With LDA, we obtain for sodium chloride (under uniaxial strain of -0.8% in the [110] direction) a calculated VBM–CBM gap of 4.8 eV. As measured, unstrained NaCl (Fm-3m) has a band gap of 9.0 eV (approximate, optical absorption).

With GW (G₀W₀@PBE), we obtain for fluorite cadmium fluoride (pressure: 3 GPa) a calculated VBM–CBM gap of 5.5 eV. In the lab, CdF2 (Fm-3m) at ambient pressure shows a band gap of 8.0 eV (approximate value).

Calculations on tetragonal InGa₂AlAs₄ (P4̄m2) with GW (G₀W₀@PBE) yield a calculated VBM–CBM gap of 1.1 eV.

With PBEsol, we obtain for half-Heusler NbRuSb (F-43m) a calculated VBM–CBM gap of 0.3 eV.

With GW (G₀W₀@PBE), we obtain for trigonal MgCdHgS₃ (P3m1) a calculated VBM–CBM gap of 1.3 eV.

Calculations on NiAs-type lanthanum monoiodide with PBEsol yield a calculated VBM–CBM gap of 0.0 eV.

With r2SCAN, we obtain for wurtzite zinc sulphide (under uniaxial strain of -1% in the [0001] direction) a calculated VBM–CBM gap of 2.9 eV. As measured, unstrained ZnS (2H, P63mc) has a band gap of 3.91 eV (2 K, gap at Gamma).

With HSE06@PBE, we obtain for tetragonal B₂SbP (P4̄m2) a calculated VBM–CBM gap of 1.2 eV.

Calculations on Pb3Se2Te (P-3m1) with PBEsol yield a calculated VBM–CBM gap of 0.3 eV.

Calculations on tetragonal Cd₂ZnTe₃ (I4̄m2) with PBE0@PBE yield a calculated VBM–CBM gap of 2.3 eV.

Calculations on cubic HfAu₂Sn (Fm3̄m) with HSEsol yield a calculated VBM–CBM gap of 0.0 eV.

With r2SCAN, we obtain for ZrPd2Si2 (I4/mmm) (on the lattice of ZrNi2Si2) a calculated VBM–CBM gap of 0.0 eV.

Calculations on trigonal Al₂GaN₃ (P3̄m1) with HSE06 yield a calculated VBM–CBM gap of 4.3 eV. In the lab, Al2GaN3 (alloy, P63mc) shows a band gap of 4.87 eV (film, optical transmittance and reflectance).

With B3PW91, we obtain for GaBPSb (P3m1) (+2% biaxial strain in the (0001) plane) a calculated VBM–CBM gap of 1.7 eV.

With HSE06@PBE, we obtain for antifluorite sodium telluride (under uniaxial strain of -0.8% in the [110] direction) a calculated VBM–CBM gap of 2.8 eV.

With LDA, we obtain for low quartz (silica) a calculated VBM–CBM gap of 5.8 eV. Experiment gives SiO2 (P3221) a band gap of 9.0 eV (quartz, approximate).